DFT results

Calculations on GdNi (Cmcm) with optB86b-vdW yield a formation enthalpy of -0.43 eV/atom. Experimentally, it has a formation enthalpy of -60.6 kJ/mol (powder, direct synthesis calorimetry).
With AM05, we obtain for barium (Im-3m) a bulk modulus B_0 of 9 GPa. Experiment gives it a bulk modulus of 10.3 GPa (300 K).
Calculations on barium orthotitanate (P2_1/c) with vdW-DF-cx yield a mean atomic volume of 17.4 Å³/atom. As measured, Ba2TiO4 (P21/c) has a volume of 17.65 Å³/atom (diffraction).
Calculations on olivine-type GeMg2Se4 with BEEF-vdW yield a mean atomic volume of 25.1 Å³/atom.